First-principles data

compound, symmetry, system, theory, result, measured
tetragonal O4TiZr, "I-4m2, tetragonal", -, GGA-PBEsol, length of lattice vector a 3.887 Å; c lattice constant 10.15 Å; crystallographic density Dx 4.400 g cm⁻³; mean nearest-neighbour distance 1.980 Å; distance from titanium to the closest atom in its first coordination shell 1.966 Å; first-shell Ti bond distance (max.) 1.978 Å, "O4TiZr (orthorhombic, Pbcn): density 5.15 g/cm³ (theoretical density from unit cell)"
trigonal BInNP, "P3m1, trigonal", -, GGA-PBEsol, length of lattice vector a 3.340 Å; c lattice constant 5.676 Å; crystallographic density Dx 5.167 g cm⁻³; mean nearest-neighbour distance 1.815 Å, -
V3GeN, Cmcm, at 2.5 GPa, r²SCAN, length of lattice vector a 3.014 Å; b-axis length 9.970 Å; c lattice constant 7.711 Å; crystallographic density Dx 6.865 g cm⁻³; mean nearest-neighbour distance 2.093 Å; distance from germanium to the closest atom in its first coordination shell 2.538 Å, -
orthorhombic GeHf2O8Sn, "Immm, orthorhombic", "ε_[100] = -2.4%, uniaxial", GGA-PBEsol, length of lattice vector a 6.092 Å; b-axis length 6.725 Å; c lattice constant 6.735 Å; crystallographic density Dx 8.139 g cm⁻³; mean nearest-neighbour distance 1.968 Å; distance from hafnium to the closest atom in its first coordination shell 2.026 Å, -
SiC, P3m1, -, rVV10, length of lattice vector a 2.818 Å; c lattice constant 10.18 Å; crystallographic density Dx 2.852 g cm⁻³; mean nearest-neighbour distance 1.804 Å, "SiC (moissanite (hexagonal), P63mc): density 3.2 g/cm³"
HfTiO4, P21/m, -, GGA-PBEsol, length of lattice vector a 6.174 Å; b-axis length 3.850 Å; c lattice constant 9.294 Å; crystallographic density Dx 4.367 g cm⁻³; mean nearest-neighbour distance 1.880 Å; lattice angle β of the conventional cell 91.42 deg, HfTiO4 (Pbcn): density 7.21 g/cm³
rhombohedral As2B3In2N3, "R3m, rhombohedral", at p = 6 GPa, r2SCAN+rVV10, length of lattice vector a 2.964 Å; c lattice constant 47.78 Å; crystallographic density Dx 6.221 g cm⁻³; mean nearest-neighbour distance 1.804 Å; distance from boron to the closest atom in its first coordination shell 1.496 Å; first-shell B bond distance (max.) 1.788 Å, -
orthorhombic MoO5W, "Amm2, orthorhombic", +1.2% equibiaxial strain in (001), r²SCAN, length of lattice vector a 3.835 Å; b-axis length 3.781 Å; c lattice constant 12.95 Å; crystallographic density Dx 6.364 g cm⁻³; mean nearest-neighbour distance 1.908 Å; distance from oxygen to the closest atom in its first coordination shell 1.832 Å, -
rhombohedral KNbS3, "R3m, rhombohedral", "ε_[0001] = -1.5%, uniaxial", GGA-PBE, length of lattice vector a 6.947 Å; c lattice constant 8.574 Å; crystallographic density Dx 3.172 g cm⁻³; mean nearest-neighbour distance 2.507 Å; distance from sulfur to the closest atom in its first coordination shell 2.280 Å; first-shell S bond distance (max.) 2.280 Å, -
orthorhombic F9Li2Tl3V, "Pmc21, orthorhombic", -, PBE+U, length of lattice vector a 7.440 Å; b-axis length 11.27 Å; c lattice constant 6.013 Å, -
monoclinic Co2O8P2Pd, "P21/c, monoclinic", -, PBE+U, length of lattice vector a 6.082 Å; b-axis length 4.909 Å; c lattice constant 10.46 Å; lattice angle β of the conventional cell 92.20 deg, -
tetragonal CoNiRu2Si8, "P4mm, tetragonal", -, GGA-PBE, length of lattice vector a 3.796 Å; c lattice constant 11.74 Å; crystallographic density Dx 5.347 g cm⁻³; mean nearest-neighbour distance 2.371 Å, -
hexagonal B5GaN3P3, "P-6m2, hexagonal", -, rev-vdW-DF2, length of lattice vector a 3.036 Å; c lattice constant 19.97 Å; crystallographic density Dx 2.695 g cm⁻³; mean nearest-neighbour distance 1.754 Å, -
tetragonal Pb2Rh, "I4/mcm, tetragonal", -, r²SCAN, length of lattice vector a 6.736 Å; c lattice constant 5.882 Å; crystallographic density Dx 12.88 g cm⁻³; mean nearest-neighbour distance 2.912 Å, "a = 6.674, c = 5.831 Å (diffraction)"
orthorhombic Fe2MnNi5Pt4, "Pmm2, orthorhombic", -1% equibiaxial strain in (100), LDA, length of lattice vector a 3.665 Å; b-axis length 3.604 Å; c lattice constant 10.87 Å; crystallographic density Dx 14.34 g cm⁻³; mean nearest-neighbour distance 2.526 Å; distance from iron to the closest atom in its first coordination shell 2.518 Å, -
Y2CuMn3Ge4, Pmm2, -, GGA-PBE, length of lattice vector a 3.978 Å; b-axis length 4.003 Å; c lattice constant 10.74 Å, -
tetragonal GaLiP2Sr, "I-4m2, tetragonal", "ε_[110] = -1%, uniaxial", GGA-PBEsol, length of lattice vector a 3.879 Å; c lattice constant 12.72 Å; crystallographic density Dx 3.924 g cm⁻³; mean nearest-neighbour distance 2.595 Å; distance from strontium to the closest atom in its first coordination shell 3.210 Å; first-shell Sr bond distance (max.) 3.243 Å, -
monoclinic Mo2Re2S5Se3, "Pm, monoclinic", "ε_[010] = +0.8%, uniaxial", PBE+D3(BJ), length of lattice vector a 5.514 Å; b-axis length 3.177 Å; c lattice constant 12.30 Å; crystallographic density Dx 7.411 g cm⁻³; mean nearest-neighbour distance 2.423 Å; distance from molybdenum to the closest atom in its first coordination shell 2.386 Å, -
orthorhombic AuFeNiPt, "Pmmm, orthorhombic", at p = 8 GPa, GGA-PBE, length of lattice vector a 3.653 Å; b-axis length 3.803 Å; c lattice constant 3.935 Å; crystallographic density Dx 15.39 g cm⁻³; mean nearest-neighbour distance 2.636 Å; distance from nickel to the closest atom in its first coordination shell 2.636 Å, -
orthorhombic Ti2W3, "Fmmm, orthorhombic", -1.5% equibiaxial strain in (010), r²SCAN, length of lattice vector a 3.126 Å; b-axis length 4.574 Å; c lattice constant 22.00 Å; crystallographic density Dx 13.67 g cm⁻³; mean nearest-neighbour distance 2.684 Å; distance from tungsten to the closest atom in its first coordination shell 2.670 Å, -
orthorhombic NiSi2Zr, "Pmn21, orthorhombic", -0.8% equibiaxial strain in (001), GGA-PBE, length of lattice vector a 3.846 Å; b-axis length 5.670 Å; c lattice constant 5.264 Å; crystallographic density Dx 5.963 g cm⁻³; mean nearest-neighbour distance 2.455 Å; distance from silicon to the closest atom in its first coordination shell 2.349 Å, -
Ga4SSeTe2, -, "isolated sheet, uniaxially strained by -2% along a shortest lattice vector", GGA-PBEsol, length of lattice vector a 3.786 Å; b-axis length 6.672 Å; mean nearest-neighbour distance 2.452 Å; separation of the outermost nuclei along the surface normal 5.191 Å; distance from tellurium to the closest atom in its first coordination shell 2.617 Å; first-shell Te bond distance (max.) 2.665 Å, -
trigonal NbSSeTaTe2, "P3m1, trigonal", at p = 2 GPa, r2SCAN+D3(BJ), length of lattice vector a 3.502 Å; c lattice constant 25.97 Å; crystallographic density Dx 7.708 g cm⁻³; mean nearest-neighbour distance 2.609 Å; distance from sulfur to the closest atom in its first coordination shell 2.463 Å; first-shell S bond distance (max.) 2.466 Å, -
tetragonal CaO6Ru2Sr, "I-42m, tetragonal", -, GGA-PBE, length of lattice vector a 5.494 Å; c lattice constant 8.003 Å; crystallographic density Dx 5.854 g cm⁻³; mean nearest-neighbour distance 2.097 Å; distance from strontium to the closest atom in its first coordination shell 2.565 Å; first-shell Sr bond distance (max.) 2.747 Å, -
Zn3Sn2Se2Te3, I4mm, at 2 GPa, GGA-PBE, length of lattice vector a 4.150 Å; c lattice constant 29.02 Å; crystallographic density Dx 6.473 g cm⁻³; mean nearest-neighbour distance 2.746 Å; Zn-site bond distance averaged over the first neighbor shell 2.815 Å, -
tetragonal O6PbSrTi2, "P4/mmm, tetragonal", -, GGA-PBE, length of lattice vector a 3.951 Å; c lattice constant 7.910 Å; crystallographic density Dx 6.541 g cm⁻³; mean nearest-neighbour distance 2.134 Å; distance from lead to the closest atom in its first coordination shell 2.794 Å; first-shell Pb bond distance (max.) 2.825 Å, -
trigonal Ge2Si, "P3m1, trigonal", "ε_[11-20] = +1.5%, uniaxial", GGA-PBEsol, length of lattice vector a 3.964 Å; c lattice constant 19.33 Å; crystallographic density Dx 4.337 g cm⁻³; mean nearest-neighbour distance 2.413 Å; distance from silicon to the closest atom in its first coordination shell 2.400 Å; first-shell Si bond distance (max.) 2.432 Å, -
orthorhombic Si4TaTi, "F222, orthorhombic", -, r²SCAN, length of lattice vector a 4.787 Å; b-axis length 8.300 Å; c lattice constant 8.588 Å; crystallographic density Dx 6.641 g cm⁻³; mean nearest-neighbour distance 2.535 Å; distance from silicon to the closest atom in its first coordination shell 2.514 Å, -
CaCu5-type Ni5Y, -, +2% equibiaxial strain in (0001), GGA-PBEsol, length of lattice vector a 4.905 Å; c lattice constant 3.846 Å; crystallographic density Dx 7.923 g cm⁻³; mean nearest-neighbour distance 2.462 Å; distance from yttrium to the closest atom in its first coordination shell 2.832 Å; first-shell Y bond distance (max.) 3.117 Å, "unstrained Ni5Y (CaCu5 type, P6/mmm): density 7.76 g/cm³ (X-ray density from lattice constants); unstrained Ni5Y (D2d, P6/mmm): a = 4.867, c = 3.973 Å"
rhombohedral La2O6PbTi, "R32, rhombohedral", at p = 6 GPa, r²SCAN, length of lattice vector a 6.073 Å; c lattice constant 15.14 Å; crystallographic density Dx 6.477 g cm⁻³; mean nearest-neighbour distance 2.088 Å; average distance from the La site to its 6 nearest neighbors 2.385 Å, -
monoclinic Ge4S3Se5, "C2, monoclinic", +2% equibiaxial strain in (001), GGA-PBE, length of lattice vector a 11.48 Å; b-axis length 6.060 Å; c lattice constant 11.07 Å; crystallographic density Dx 3.720 g cm⁻³; mean nearest-neighbour distance 2.323 Å; distance from germanium to the closest atom in its first coordination shell 2.264 Å, -
monoclinic PtSe4Zr, "P2/m, monoclinic", "ε_[100] = +1.5%, uniaxial", PBE+D3(BJ), length of lattice vector a 5.978 Å; b-axis length 3.748 Å; c lattice constant 6.014 Å; crystallographic density Dx 7.432 g cm⁻³; mean nearest-neighbour distance 2.584 Å; distance from zirconium to the closest atom in its first coordination shell 2.668 Å, -